First-principles data

[PET-OMat-S (machine-learned potential)] Rb4Li2BiSb [Amm2], -3% uniaxial strain along [001] (remark: without LO-TO splitting): highest-frequency Γ mode without LO–TO splitting = 424 1/cm
[GGA-PBEsol] wurtzite BeS [P6₃mc, hexagonal], P = 3 GPa (remark: without LO-TO splitting): highest-frequency Γ mode without LO–TO splitting = 630 1/cm
[GGA-PBEsol] SnSi6C2Ge5 [R3m] (remark: without LO-TO splitting): highest-frequency Γ mode without LO–TO splitting = 730 1/cm
[MACE-MPA-0 (machine-learned potential)] AgCoZnGa [F4̄3m, cubic] (remark: without LO-TO splitting): highest-frequency Γ mode without LO–TO splitting = 170 1/cm
[rVV10] MoTe₂ [P6̄m2, hexagonal] (remark: without LO-TO splitting): highest-frequency Γ mode without LO–TO splitting = 273 1/cm [lab value: MoTe2 (P63/mmc): highest zone-centre phonon 290 cm⁻¹ (micro-Raman)]
[DFT-LDA] LiNbTe2 [P63/mmc] (remark: without LO-TO splitting): highest-frequency Γ mode without LO–TO splitting = 356 1/cm
[r2SCAN meta-GGA] Ra2SrCaBr8 [C2/m], +3% uniaxial strain along [010] (remark: without LO-TO splitting): highest-frequency Γ mode without LO–TO splitting = 159 1/cm
[r2SCAN meta-GGA] KICl2 [R-3m], on the lattice of RbICl2 (remark: without LO-TO splitting): highest-frequency Γ mode without LO–TO splitting = 259 1/cm
[PET-OMat-S (machine-learned potential)] Ca₂RhNiGe₂ [P4̄m2, tetragonal] (remark: without LO-TO splitting): highest-frequency Γ mode without LO–TO splitting = 229 1/cm
[HSE06 hybrid DFT] Ir₇In [Fm3̄m, cubic] (remark: without LO-TO splitting): highest-frequency Γ mode without LO–TO splitting = 237 1/cm
[HISS] Cs₂ZnGeCl₆ [Fm3̄m, cubic] (remark: without LO-TO splitting): highest-frequency Γ mode without LO–TO splitting = 276 1/cm
[DFT-LDA] α-GeTe [R3m], -1% uniaxial strain along [1-100] (remark: without LO-TO splitting): highest-frequency Γ mode without LO–TO splitting = 138 1/cm [lab value: unstrained GeTe (rhombohedral, R3m): highest zone-centre phonon 122 cm⁻¹ (A1 mode, Raman)]